According to PET-OMAD-S (machine-learned potential), magnesium cadmium mercury selenide (MgCd2HgSe4) (space group #121) has a lowest Γ-point phonon frequency excluding acoustic modes (imaginary reported as negative) of 32.15 cm⁻¹, a lattice thermal conductivity at 300 K, averaged over x, y and z of 1.614 W m-1 K-1, a lattice thermal conductivity perpendicular to the c axis at 300 K of 1.704 W m-1 K-1, a κ_ph ∥ c at 300 K of 1.434 W m-1 K-1 and a mean phonon thermal conductivity κ_ph at 300 K, excluding phonon-isotope scattering of 1.623 W m-1 K-1.
According to DFT-LDA, WTiSiN (space group Pmm2) has a density of states within about 0.2 eV of the Fermi energy of 0.361 states/eV per atom and a mean Fermi speed of 4.095 10⁵ m/s.
According to r2SCAN meta-GGA, IrNi intermetallic (space group #166) has a 300 K lattice-scattering resistivity in the basal plane of 10.23 micro-ohm cm, a c-axis electron-phonon resistivity at 300 K of 9.314 micro-ohm cm, an electron-phonon mass enhancement parameter λ of 0.444 and an electron mean free path (EMFP) at 300 K of 4.891 nm.
At the rVV10 level, orthorhombic Sb2Se3 (uniaxial [001] strain of -2%) shows a mean atomic volume of 29 Å³/atom. Experimentally, unstrained Sb2Se3 (Pnma) has a volume of 27.09 Å³/atom (diffraction).
At the HSE06 hybrid DFT level, LaIrAl3 intermetallic (space group #107) shows a theoretical electronic band gap of 0.0 eV.
According to r2SCAN meta-GGA, stannite HgCu2SiTe4 ((110) plane strained biaxially by +3%) has a lattice strain Δd/d_0 of the (110) planes of -2.082 %.
At the HSE06 hybrid DFT level, BaMg2Pt intermetallic (space group #160) (remark: doubtful: it includes the strain energy of another functional's geometry) shows an E_form of -0.5 eV/atom.
According to HSE06 hybrid DFT, copper indium gallium sulfide (Cu2InGaS4) (space group #121) has an E_form of -0.7 eV/atom.
At the GGA-PBEsol level, sodium aluminum sulfide (NaAlS2) (space group #160) shows a mean atomic volume of 18 Å³/atom.
At the GGA-PBEsol level, YTlSSe (space group P-6m2) shows a bulk modulus B_0 of 48 GPa.
According to GGA-PBEsol, HfGeS2 (space group #166) has a bulk modulus B_0 of 61 GPa.
According to evGW0@r²SCAN, strontium indium tin hydride (SrInSnH) (space group #156) has a theoretical min. direct gap of 1.245 eV.
According to r2SCAN meta-GGA, Zr3CN2 (space group P-3m1) has a ρ × λ parallel to the c axis of 9.244 10⁻¹⁶ Ω m².
At the HSE06 hybrid DFT level, Ti8NbVCo2 (space group I4/mmm) shows a density of states within about 0.4 eV of the Fermi energy of 1.098 states/eV per atom.
According to HSE06 hybrid DFT, La4PAsSb2 (space group P2/m) (-0.5% uniaxial strain along [001]) has a density of states within about 0.2 eV of the Fermi energy of 0.058 states/eV per atom, an elastic strain energy of 0.219 meV atom⁻¹ and a σ (uniaxial, tension positive) of -0.422 GPa.
At the r2SCAN meta-GGA level, CsCuS (space group Cmcm) (remark: doubtful) shows a hole effective mass (harmonic mean over directions) of 0.600 m₀.
According to PBEsol+D3(BJ), Ga2SiSe (space group #122) has a mean atomic volume of 23 Å³/atom.
At the GGA-PBEsol level, RuIrGa2 intermetallic (space group #225) shows a D_calc of 13.29 g/cc, a mean NN distance of 2.599 Å, a lattice parameter along the a axis of 6.002 Å and an average nearest-neighbor distance at the 8-coordinate Ru site of 2.599 Å.
According to PET-OMAD-S (machine-learned potential), sodium lanthanum thallium iodide (Na2LaTlI6) (space group #146) has an elastic stiffness c11 of 22.37 GPa, an elastic stiffness c12 of 15.74 GPa, an elastic stiffness c13 of 13.69 GPa, an elastic stiffness c33 of 18.09 GPa and an elastic stiffness c44 of 2.23 GPa.
According to HSE06 hybrid DFT, cadmium tin oxide (CdSn2O5) (space group #63) has a theoretical min. direct gap of 2.322 eV.
At the mBEEF level, ordered AlP0.8Sb0.2 (space group #160) shows a theoretical min. direct gap of 1.282 eV.
At the MS-PBEl level, CdLi2GeS2Se2 (space group #5) shows a mean atomic volume of 23 Å³/atom.
According to HSE06+BSE, SnO2 (space group I-42d) has a binding energy of the first direct exciton of 1.136 eV, an excitation energy of the lowest-lying bright excitonic state of 3.042 eV and a refractive index at 589 nm including excitonic effects of 1.859. As measured, SnO2 (P42/mnm) has a refractive index of 1.997 (at 589 nm). As measured, SnO2 (rutile, P42/mnm) has an exciton binding energy of 0.033 eV (single crystal, 1.3 K, Rydberg of series n = 2 to 5, exciton absorption series).
At the PET-OMat-S (machine-learned potential) level, GaIn5P5As (space group #156) ((11-20) plane strained biaxially by +2%) shows a lowest Γ-point phonon frequency excluding acoustic modes (imaginary reported as negative) of 33.23 cm⁻¹.